Simulation summary

Compound, Space group, System, Functional, Remark, Result, experiment
ScPd4As2 (001), P42/mnm, 10.0 Å film, LDA, doubtful: it includes the strain energy of another functional's geometry, surface energy 1.48 J/m², -
HfTi3C2As2, P3m1, -, PBEsol, -, bulk modulus 179 GPa, -
Y5S7, C2/m, "V_Y^{×} center (site 3 of 3), 36-atom cell, S-rich", LDA, doubtful: it includes the strain energy of another functional's geometry, defect formation energy -1.11 eV, -
Rb2MgFeH6, P-3m1, -, MACE-MPA-0+D3(BJ) (machine-learned potential), -, elastic constant C44 3.48 GPa; Poisson's ratio (Hill average) 0.320; longitudinal speed of sound in a polycrystal 3.696 km/s; transverse speed of sound in a polycrystal 1.903 km/s; elastic Debye temperature 263.6 K, -
Hf2RhAu3 (110), P4mm, 7.4 Å film, r2SCAN+SOC, doubtful: it includes the strain energy of another functional's geometry, surface energy 1.50 J/m², -
Nb3W13, Amm2, -, SG4, doubtful: it includes the strain energy of another functional's geometry, energy of formation -0.04 eV per atom, -
Sc4Ga2O, -, "(100) slab, about 8 Å thick (on the ordered crystal's own axes), with Al for the outermost Sc", optB88-vdW, -, density of states within about 0.2 eV of the Fermi level 0.692 states/eV per atom, -
PtAg3, P-6m2, "Ni substituting for Pt, 1 in 9", PBEsol, -, density of states within about 0.4 eV of the Fermi level 0.377 states/eV per atom, -
InAl2AsSb2 (010), Imm2, 19.4 Å film, r2SCAN, -, electron affinity 4.16 eV, -
HfZrTa4, F-43m, "V_Ta^{×} center, 24-atom cell, from the pure elements", BEEF-vdW, doubtful: it includes the strain energy of another functional's geometry, defect formation energy 1.06 eV, -
Cs2Y2S3Te (11-20), P3m1, 4.1 Å film, r2SCAN+D3(BJ), -, electron affinity 2.05 eV, -
Sc4RhInGa2, R-3m, -, PBEsol, -, volume 18.6 Å³ per atom, -
SnGe7, P-4m2, "Sn_Ge^{×} center (site 1 of 4), 32-atom cell", HSE06, -, computed widest gap near the Fermi level 0.381 eV; computed gap between filled and empty levels 0.381 eV, "SnGe7 (alloy, Fd-3m): band gap 0.46 eV (film, 295 K, photoluminescence peak)"
La2Zn5Al3, P-4m2, "V_Al^{×} center (4-fold site), 40-atom cell, from the pure elements", PBEsol, -, defect formation energy 1.29 eV, -
Hf2ZrW3N6, P3, -, HSE06, -, density of states within about 0.4 eV of the Fermi level 0.109 states/eV per atom, -
LaPtAlSi2 (100), I4mm, 10.9 Å film, r2SCAN+SOC, -, density of states within about 0.2 eV of the Fermi level 0.345 states/eV per atom, -